Simulation summary

Compound & Symmetry & System & Theory & Remark & Calculated band gap [eV] & experiment \\
\hline
InSe & I-4 & - & hybrid DFT (HSE06) & - & 1.51 & InSe (phase not stated): band gap = 1.32 eV (0 K) \\
Na$_3$BO$_3$ & #59 & - & hybrid DFT (HSE06) & - & 4.53 & - \\
InCsBr$_3$ & #87 & - & hybrid DFT (HSE06) & - & 1.26 & - \\
IrLaCsH$_5$ & #129 & - & hybrid DFT (HSE06) & - & 0.62 & - \\
Mg$_2$BaTe$_3$ & #63 & - & hybrid DFT (HSE06) & - & 2.12 & - \\
Sc$_2$ZnSe$_4$ & #227 & - & GW (G0W0@r²SCAN) & - & 1.54 & band gap = 1.35 eV (powder, diffuse reflectance) \\
BiAu$_3$K$_6$ & #225 & - & hybrid DFT (HSE06) & - & 0.95 & - \\
LiClO4 & F-43m & - & hybrid DFT (HSE06) & - & 7.80 & - \\
Sr2CuTeO6 & I4/m & - & hybrid DFT (HSE06) & - & 3.53 & - \\
BeHCl & #36 & start: r²SCAN & GW (G0W0@r²SCAN) & - & 8.73 & - \\
Zn$_5$ClO$_{31}$N$_9$ & #1 & - & hybrid DFT (HSE06) & - & 4.42 & - \\
NaPr$_{2}$RuO$_{6}$ & P2$_{1}$/c & - & hybrid DFT (HSE06) & 4f levels left out & 2.76 & - \\
PbCaSr & #62 & start: r²SCAN & GW (G0W0@r²SCAN) & - & 0.81 & - \\
Mn$_3$Se$_2$S & #189 & - & hybrid DFT (HSE06) & - & 2.06 & - \\
HfTaN3 & Pnma & - & hybrid DFT (HSE06) & - & 2.18 & - \\
Li4AmZrN4 & P-3m1 & - & DFT (r2SCAN) & - & 0.00 & - \\
BeGa2Te4 & I-4 & - & hybrid DFT (HSE06) & - & 1.58 & - \\
Li$_5$Te$_2$Cl & #44 & - & HSEsol & - & 3.38 & - \\
La$_3$Sr$_2$Ge$_3$ & #193 & - & DFT (r2SCAN) & - & 0.00 & - \\
ScPtSn & P-62c & - & hybrid DFT (HSE06) & - & 0.00 & - \\
PbBiTh4N4 & Cmme & - & hybrid DFT (HSE06) & - & 0.00 & - \\
TiFeK$_2$Se$_4$ & #13 & - & DFT (r2SCAN) & - & 0.39 & - \\
CoMnB & #51 & - & DFT (r2SCAN) & - & 0.00 & - \\
spinel Rh$_2$CoO$_4$ & - & - & DFT (r2SCAN) & - & 1.02 & - \\